- NaFeO2 (sodium ferrite) in Fdd2, No. 43: HSE06 net spin moment 0.0 Bohr magnetons per atom [experiment: NaFeO2 (R-3m): saturation moment per atom = 1.25 μB (in a saturating field, pulsed-field magnetization to 25 T)]
- ErY3Cu4Ge4 in P3m1, No. 156, treated as non-magnetic: r²SCAN+rVV10 cell volume per atom 19 A^3/atom
- WRh (111) surface in Pmma, No. 51: r2SCAN work function Φ 4.8 eV
- Zn2InCrS5 in P3m1, No. 156: r²SCAN+rVV10 energy of the lowest non-ferromagnetic order relative to the ferromagnetic state -3 meV per magnetic atom
- ScSbF6 in Pna21, No. 33: r2SCAN cell volume per atom 16 A^3/atom
- BiTa2S7 in I4/mcm, No. 140: r²SCAN+rVV10 net spin moment 0.0 Bohr magnetons per atom
- V4WO9 in P-1, No. 2: r²SCAN+U B_0 114 GPa
- body-centered tetragonal zinc oxide: r2SCAN cell volume per atom 12 A^3/atom [experiment: ZnO (P63mc): volume = 11.90 Å³/atom (293 K, diffraction)]
- HfN in P63/mmc, (10-10) surface: r2SCAN surface formation energy 2.1 J/m^2
- Mn5AgAs2 in I4/mmm, No. 139: r²SCAN+rVV10 (remark: the magnetic order is undecided) net spin moment 0.4 Bohr magnetons per atom
- CoNi2Zn in Fm-3m: r2SCAN B_0 186 GPa
- UCo5 in R-3m, No. 166: r2SCAN cell volume per atom 13 A^3/atom [experiment: volume = 13.32 Å³/atom (diffraction)]
- Ba2InF7 in Pna21: r2SCAN crystal density 5.41 g cm⁻³, decomposition energy (negative if stable) 8 meV atom⁻¹, E_coh 4.95 eV/atom
- NiO (nickel oxide) in P63/mmc, No. 194: r²SCAN+U (remark: not an altermagnet) maximum spin polarization of the current over all directions 0.00 %, maximal altermagnetic spin-splitting energy 0.00 eV, average altermagnetic spin splitting 0.000 eV
- V2WO7 in P-1, No. 2: r²SCAN+U+rVV10 calculated lowest direct bandgap 0.28 eV
- Ti3Mn3C in Fd-3m, no spin: r2SCAN crystal density 6.20 g cm⁻³, E_coh 4.71 eV/atom, DOS(E_F) 0.922 per eV per atom